Computed values

Crystal & Symmetry & lab value & Theory & Mean atomic volume [Å^3/atom] \\
\hline
cubic CaCl2 & Fm-3m & CaCl2 (Pnnm): volume = 28.09 Å³/atom (diffraction) & revPBE+D3 & 25.7 \\